DFT results

crystal & space group & case & functional & remark & result & measured \\
\hline
ordered Cd0.25Zn0.75S0.25Se0.75 & R3m, rhombohedral & - & LDA & - & lowest optical phonon at the zone centre (negative if imaginary) 56.60 cm⁻¹ & - \\
NdVO3 & Pm-3m & at 3 GPa & GGA-PBEsol & - & volume 10.9 Å³/atom & NdVO3 (Pm-3m) at ambient pressure: volume 11.77 Å³/atom (diffraction) \\
AlAsO4 & I-4 & on the lattice of AlPO4 & MACE-MPA-0 (machine-learned potential) & - & elastic constant C44 15.84 GPa; Poisson's ratio (Hill average) 0.208; longitudinal speed of sound in a polycrystal 4.075 km/s; transverse speed of sound in a polycrystal 2.475 km/s; elastic Debye temperature 320.5 K & - \\
Bi2RuFeO6 & R3, rhombohedral & uniaxial [0001] strain of +1.6%, laterally clamped & GGA-PBE & doubtful & density of states within about 0.2 eV of the Fermi level 0.672 states/eV per atom; spin polarisation near the Fermi level 1.42 %; energy relative to the unstrained cell 0.751 meV/atom & - \\
ordered In0.375Ga0.625N & Pm, monoclinic & biaxial ε_∥ = +1%, (001) plane & GGA-PBEsol & - & energy relative to the unstrained cell 2.329 meV/atom; mean in-plane stress, positive in tension 3.021 GPa & - \\
RuCoNiSi6 & P3m1, trigonal & (0001) biaxial strain, ε_∥ = +1.5%, ε_⊥ = 0 & LDA & doubtful & energy relative to the unstrained cell 6.912 meV/atom; mean in-plane stress, positive in tension 5.710 GPa & - \\
HfTiO4 & P-4m2 & at 20 GPa & GGA-PBE & - & volume 9.7 Å³/atom & - \\
Cs2Rb2Cr2O5 & C2/c & - & PBE+U & - & volume 22.5 Å³/atom & - \\
cobalt (Co) & Fm-3m, cubic & spins antiparallel between neighbouring (111) planes & r²SCAN & - & density of states within about 0.4 eV of the Fermi level 0.895 states/eV per atom; largest spin moment on one atom 1.880 μB; energy relative to the ferromagnetic start 266.8 meV per Co atom & Co (cubic close-packed (fcc), nanocrystalline, Fm-3m): ordered moment 1.8 μB (film, 21.6 nm, for Co, 300 K, SQUID magnetometry) \\
TiMo3CN3 & P3m1 & -1.6% biaxial strain in the (0001) plane & PET-OMAD-S (machine-learned potential) & - & energy relative to the unstrained cell 9.846 meV/atom; mean in-plane stress, positive in tension -10.36 GPa & - \\
aluminum antimonide (AlSb) & Cmcm, orthorhombic & ε_[010] = +3%, uniaxial & GGA-PBE & without LO-TO splitting & top optical phonon 239 cm-1 & unstrained AlSb (F-43m): highest zone-centre phonon 319 cm⁻¹ (infrared reststrahlen reflectivity) \\
Li2BiAsF12 & P-1, triclinic & ε_[001] = +1%, uniaxial & SevenNet-l3i5 (machine-learned potential) & - & volume 14.0 Å³/atom & - \\
ordered GaTe0.5S0.5 & R-3m, rhombohedral & (10-10) biaxial strain, ε_∥ = +1%, ε_⊥ = 0 & revTPSS & - & density of states within about 0.2 eV of the Fermi level 0.450 states/eV per atom; mean Fermi velocity 8.032 10⁵ m/s & - \\
TlAlPAs & P3m1, trigonal & - & PET-MAD-S 1.6+D3(BJ) (machine-learned potential) & - & volume 24.8 Å³/atom & - \\
CoMo & P-6m2, hexagonal & - & GGA-PBE & - & energy of formation 0.20 eV/atom & - \\
Ga2TeSe & P-6m2 & P-6m2 order with 30% unlike pairs & PBEsol+D3 & doubtful: it includes the strain energy of another functional's geometry & energy relative to the P3m1 order with 40% unlike pairs 0.072 meV/atom & - \\
cubic BaMoO3 & - & (110) biaxial strain, ε_∥ = +3%, ε_⊥ = 0 & MACE-MPA-0 (machine-learned potential) & - & lowest optical phonon at the zone centre (negative if imaginary) 73.85 cm⁻¹ & - \\
ordered InP0.5As0.5 & P3m1, trigonal & - & GGA-PBEsol & - & energy of formation -0.20 eV/atom & - \\
MnZn3 & P4/mmm, tetragonal & - & GGA-PBE & - & density of states within about 0.4 eV of the Fermi level 0.429 states/eV per atom; largest spin moment on one atom 2.792 μB & MnZn3 (α): ordered moment 2.5 μB (for Mn, neutron diffraction) \\
Hf3ZrSe8 & C2/m & -1% biaxial strain in the (100) plane & r2SCAN+D3(BJ) & - & hole mass (harmonic mean over directions) 0.264 m_e; energy relative to the unstrained cell 2.464 meV/atom; mean in-plane stress, positive in tension -1.525 GPa & - \\
GaTa & Cmmm, orthorhombic & - & GGA-PBE & - & density of states within about 0.2 eV of the Fermi level 0.405 states/eV per atom; mean Fermi velocity 5.507 10⁵ m/s & - \\
FeB-type titanium monosilicide & Pnma, orthorhombic & biaxial ε_∥ = +1%, (100) plane & GGA-PBEsol & - & density of states within about 0.2 eV of the Fermi level 0.302 states/eV per atom; energy relative to the unstrained cell 2.439 meV/atom; mean in-plane stress, positive in tension 2.891 GPa & - \\
NaTl2Bi & Fm-3m, cubic & - & PW91 & doubtful: differences from other cells or methods may come from unequal k-meshes, smearings or other settings; without LO-TO splitting & top optical phonon 102 cm-1 & - \\
PbSe & - & sheet & HSE03 & - & ionization energy 4.60 eV & - \\